When V2O5 (Pmmn) is measured, the highest zone-centre phonon is 992 cm⁻¹ (Raman spectroscopy).
Q: What does r2SCAN+U give for α-V2O5 (space group No. 59) (remark: without LO-TO splitting)?
A: The maximum zone-center phonon frequency (no LO-TO splitting) is 1054 cm-1.

Q: What does HSE06 give for LiNb3O8 (space group P21/c) (remark: without LO-TO splitting)?
A: The maximum zone-center phonon frequency (no LO-TO splitting) is 929 cm-1.

Experiment gives Mg2As2O7 (C2/m) a highest zone-centre phonon of 1006 cm⁻¹ (powder, highest infrared absorption maximum).
Q: What does r2SCANh give for thortveitite-type Mg2As2O7 (space group No. 12) (remark: without LO-TO splitting)?
A: The maximum zone-center phonon frequency (no LO-TO splitting) is 1033 cm-1.

Q: What does r2SCAN0 give for F6 Ga1 Li1 Mg1 (space group No. 102) (remark: without LO-TO splitting)?
A: The maximum zone-center phonon frequency (no LO-TO splitting) is 627 cm-1.

Q: What does r2SCAN+rVV10 give for Hg1 I4 Na2 (space group No. 121) (remark: without LO-TO splitting)?
A: The maximum zone-center phonon frequency (no LO-TO splitting) is 166 cm-1.

Q: What does r²SCAN give for wurtzite-derived Zn2PN3 (remark: without LO-TO splitting)?
A: The maximum zone-center phonon frequency (no LO-TO splitting) is 991 cm-1.

Task: estimate the HSE06 result for ordered Ta0.5Nb0.5O2 (space group No. 12) (remark: without LO-TO splitting).
Answer: maximum zone-center phonon frequency (no LO-TO splitting) 923 cm-1

Task: estimate the r²SCAN result for CsGaS3 (space group P21/c) (remark: without LO-TO splitting).
Answer: maximum zone-center phonon frequency (no LO-TO splitting) 492 cm-1

Task: estimate the r2SCAN+U result for Mo2 O3 (space group No. 167) (remark: without LO-TO splitting).
Answer: maximum zone-center phonon frequency (no LO-TO splitting) 650 cm-1

In experiments on InVO4 (Cmcm), the highest zone-centre phonon is 918 cm⁻¹ (Raman).
Task: estimate the HSE06 result for monoclinic InVO4 (space group C2/m) (remark: without LO-TO splitting).
Answer: maximum zone-center phonon frequency (no LO-TO splitting) 1005 cm-1

In the lab, Sr2Nb2O7 (Cmc21) shows a highest zone-centre phonon of 864.9 cm⁻¹ (300 K, Raman scattering).
Task: estimate the r2SCANh result for Sr2Nb2O7 (space group Cmc21) (remark: without LO-TO splitting).
Answer: maximum zone-center phonon frequency (no LO-TO splitting) 877 cm-1

Q: What does r²SCAN give for Mg3 N4 W1 (space group No. 31) (remark: without LO-TO splitting)?
A: The maximum zone-center phonon frequency (no LO-TO splitting) is 917 cm-1.

Q: What does HSEsol give for Ge1 Hg1 K2 Se4 (space group No. 121) (remark: without LO-TO splitting)?
A: The maximum zone-center phonon frequency (no LO-TO splitting) is 283 cm-1.

Task: estimate the r2SCAN+rVV10 result for Mg1 Na2 S4 Sn1 (space group No. 10) (remark: without LO-TO splitting).
Answer: maximum zone-center phonon frequency (no LO-TO splitting) 329 cm-1

Task: estimate the r2SCAN+rVV10 result for Cu2 Rb1 Se4 Ta1 (space group No. 40) (remark: without LO-TO splitting).
Answer: maximum zone-center phonon frequency (no LO-TO splitting) 292 cm-1

Q: What does HSE06 give for CaTm2O4 (space group Pnma) (remark: without LO-TO splitting)?
A: The maximum zone-center phonon frequency (no LO-TO splitting) is 669 cm-1.